According to r2SCAN, W4Nb (#139) has a phonon-limited in-plane resistivity ρab at 300 K of 4.324 μΩ cm, a phonon-limited resistivity along the c axis at 300 K of 5.305 μΩ cm, an e-ph coupling constant of 0.149 and an electron mean free path λ (300 K) of 29.59 nm.
At the r2SCAN level, Ga4Ba (#139) shows a phonon-limited in-plane resistivity ρab at 300 K of 18.35 μΩ cm, a phonon-limited resistivity along the c axis at 300 K of 38.80 μΩ cm, an e-ph coupling constant of 0.416 and an electron mean free path λ (300 K) of 9.749 nm.
At the r2SCAN level, Y2Sc2Sn2N (I4/mmm) shows a phonon-limited in-plane resistivity ρab at 300 K of 84.09 μΩ cm, a phonon-limited resistivity along the c axis at 300 K of 133.5 μΩ cm, an e-ph coupling constant of 0.386 and an electron mean free path λ (300 K) of 2.663 nm.
According to r2SCAN, AlInMg5 (#123) has a phonon-limited in-plane resistivity ρab at 300 K of 9.694 μΩ cm, a phonon-limited resistivity along the c axis at 300 K of 8.864 μΩ cm, an e-ph coupling constant of 0.351 and an electron mean free path λ (300 K) of 15.03 nm.
According to r2SCAN, Ru2CaGeAs (#107) has a phonon-limited in-plane resistivity ρab at 300 K of 35.09 μΩ cm, a phonon-limited resistivity along the c axis at 300 K of 24.06 μΩ cm, an e-ph coupling constant of 0.377 and an electron mean free path λ (300 K) of 5.874 nm.
According to r2SCAN, AlCoTi (#107) (-1.5% axial strain along [001] at fixed cross-section) has a phonon-limited in-plane resistivity ρab at 300 K of 56.08 μΩ cm, a phonon-limited resistivity along the c axis at 300 K of 39.14 μΩ cm, an e-ph coupling constant of 0.596 and an electron mean free path λ (300 K) of 3.380 nm.
According to PBEsol, ScHfSb (P4/nmm) has a phonon-limited in-plane resistivity ρab at 300 K of 29.40 μΩ cm, a phonon-limited resistivity along the c axis at 300 K of 106.6 μΩ cm, an e-ph coupling constant of 0.393 and an electron mean free path λ (300 K) of 4.193 nm.
At the r2SCAN level, Ti2CN (I41/amd) shows a phonon-limited in-plane resistivity ρab at 300 K of 12.82 μΩ cm, a phonon-limited resistivity along the c axis at 300 K of 21.42 μΩ cm, an e-ph coupling constant of 0.419 and an electron mean free path λ (300 K) of 7.247 nm.
According to r2SCAN, PtAl4Ge (P4/mmm) has a phonon-limited in-plane resistivity ρab at 300 K of 23.42 μΩ cm, a phonon-limited resistivity along the c axis at 300 K of 23.39 μΩ cm, an e-ph coupling constant of 0.391 and an electron mean free path λ (300 K) of 13.55 nm.
At the r2SCAN level, Mo2C (#162) shows a phonon-limited in-plane resistivity ρab at 300 K of 48.16 μΩ cm, a phonon-limited resistivity along the c axis at 300 K of 50.00 μΩ cm, an e-ph coupling constant of 1.024 and an electron mean free path λ (300 K) of 2.228 nm. Experiment gives Mo2C (Pbcn) an electron–phonon coupling constant of 0.51 (polycrystal, by McMillan's formula, inverted McMillan formula). Experiment gives Mo2C (hexagonal, P63/mmc) a resistivity of 41 μΩ cm (single crystal, along c, approximate, annealed at 2200 C for 4 h). Experiment gives Mo2C (phase not stated) a resistivity of 70.9 μΩ cm (printed as conductivity).
At the PBEsol level, Lu2ZrN3 (P-3m1) (on the lattice of Y2ZrN3) shows a phonon-limited in-plane resistivity ρab at 300 K of 20.02 μΩ cm, a phonon-limited resistivity along the c axis at 300 K of 40.27 μΩ cm, an e-ph coupling constant of 0.423 and an electron mean free path λ (300 K) of 7.842 nm.
According to r2SCAN, In2Ag2MgBa (#164) has a phonon-limited in-plane resistivity ρab at 300 K of 15.47 μΩ cm, a phonon-limited resistivity along the c axis at 300 K of 161.1 μΩ cm, an e-ph coupling constant of 0.480 and an electron mean free path λ (300 K) of 8.526 nm.